First-principles data

TiS in P6$_3$/mmc by GGA-PBEsol → average volume per atom 14.3 Å³ per atom [measured: volume 15.18 Å³/atom (diffraction)]
RuCuAl in Imma by DFT-LDA → net spin moment 0.00 μB per atom
wurtzite ZnSe in P6$_3$mc, +3% uniaxial deformation along [11$\bar{2}$0] by SOGGA11 → electron effective mass m* 0.14 m_0 [measured: unstrained ZnSe (phase not stated): electron mass 0.16 m_e (4.2 K, photoluminescence)]
In$_2$ZrCl$_6$ in P$\bar{3}$1m, under 4.5 GPa by SCAN0 → computed minimum direct band gap 2.904 eV
RbPbRhF$_6$ in F$\bar{4}$3m by MN15-L (remark: doubtful) → harmonic average of the effective mass of holes over crystal directions 5.801 m_0
IrAsTe in Pca21 by r²SCANh → absorption edge at α = 10 μm⁻¹ 2.439 eV, R at 589 nm 41.79 %, refractive index at 589 nm 4.656, optical constant k at λ = 589 nm 0.064, refractive index at 193 nm 2.006, optical constant k at λ = 193 nm 2.802
NbTe$_2$ in P$\bar{6}$m2, -2% uniaxial deformation along [1$\bar{1}$00] by r²SCAN+D3(BJ) → mean transverse normal strain 0.486 %
Ta$_2$V$_4$FeIr in Pm, -0.5% uniaxial deformation along [010] by GGA-PBEsol → average volume per atom 13.9 Å³ per atom
LiMg$_2$AlSe$_4$ in I$\bar{4}$ by r²SCAN → average volume per atom 24.6 Å³ per atom
In$_4$AlSb$_4$As in R3m by MACE-MPA-0 (machine-learned potential) → average volume per atom 33.5 Å³ per atom
Mg$_2$AgF$_5$ in Cmcm, (001) in-plane biaxial strain of +2%, no out-of-plane cell relaxation by SevenNet-l3i5 (machine-learned potential) → elastic strain energy 4.852 meV per atom, average in-plane stress (tensile positive) 2.845 GPa
BaLaCuS2Se in Cmcm by BLYP (remark: doubtful: it includes the strain energy of another functional's geometry) → ΔE$_f$ -1.79 eV atom⁻¹
C10H12Cl2AgN4O2 in No. 2 by DFT-LDA (remark: doubtful: the average over energy may be far from the value at the Fermi level itself, and can even change the other way) → electronic density of states near the Fermi level (within about 0.4 eV) 0.088 states/eV per atom
NiCo$_2$CuSn$_4$ in C2/m by HISS → computed electronic band gap 0.00 eV
Cs$_4$Sn$_2$Cl$_4$IBr$_3$ in Amm2 by rSCAN (remark: doubtful) → refractive index at 193 nm 1.707, optical constant k at λ = 193 nm 0.632
PdPbS$_2$Te in C2/m by r²SCAN+rVV10 → computed electronic band gap 0.43 eV
ordered KBr$_{0.5}$I$_{0.5}$ in P4/mmm by r²SCAN → elastic stiffness c13 3.86 GPa, elastic stiffness c33 33.94 GPa, elastic stiffness c44 4.38 GPa, VRH Poisson's ratio 0.273, polycrystalline longitudinal elastic wave velocity v$_l$ 2.857 km/s, isotropic aggregate V$_S$ 1.597 km/s
Pb$_2$La$_2$ZnW$_2$O$_{12}$ in R$\bar{3}$ by GGA-PBEsol → ΔE$_f$ -2.37 eV atom⁻¹
Cs$_2$AlInC$_4$O$_{12}$ in P$\bar{1}$ by SevenNet-0 (machine-learned potential) → bulk elastic modulus 41 GPa
Sc4Ir3 in R-3m, +1% uniaxial strain along [11-20] by HSE → average volume per atom 18.6 Å³ per atom
Ag2HgSnSTe3 in Cm, +1.6% biaxial strain in the (010) plane by HSE → computed minimum direct band gap 0.510 eV
MnNiSb$_2$ in P$\bar{3}$m1 by GGA-PBEsol (remark: not the ground state) → polycrystalline longitudinal elastic wave velocity v$_l$ 4.383 km/s, isotropic aggregate V$_S$ 2.363 km/s, Debye characteristic temperature from elastic data 301.2 K
Ag$_2$ZnSnS$_2$Te$_2$ in P1 by GGA-PBEsol → mass density 5.622 g/cm³, average nearest-neighbor distance 2.460 angstrom, cell parameter a 7.380 angstrom, cell length b 7.463 angstrom, unit-cell parameter c 8.225 angstrom
K$_2$MoOCl$_5$ in I4mm by GGA-PBEsol → net spin moment 0.11 μB per atom
LiZrPdAl in P$\bar{4}$3m by GGA-PBEsol → computed electronic band gap 0.00 eV
Ba$_2$Cu$_4$Zn$_3$Ga in P$\bar{4}$m2 by SevenNet-0 (machine-learned potential) (remark: without LO-TO splitting) → highest-frequency Γ mode without LO–TO splitting 137 cm-1
Ca$_2$Zn$_2$S$_3$Se in P3m1 by DFT-LDA → ΔE$_f$ -1.29 eV atom⁻¹
BaEuAg$_2$Cu$_2$Ge$_4$ in C222, +2% axial strain along [001] at fixed cross-section by HISS (remark: doubtful) → electronic density of states near the Fermi level (within about 0.2 eV) 0.297 states/eV per atom
D019 MoCo$_3$ by HSE (remark: doubtful: a reported test of magnetic order or of stability may not show what is said of it) → max. atomic spin moment m$_s$ 1.101 μB
Na$_2$SnBrI$_3$ in I4mm, under 3 GPa by N12 → average volume per atom 36.4 Å³ per atom
Co$_5$CuP in P4/mmm by PBEsol+SOC → net spin moment 0.87 μB per atom
MnN in I4/mmm by GGA-PBEsol → isotropic aggregate V$_S$ 4.373 km/s, Debye characteristic temperature from elastic data 708.2 K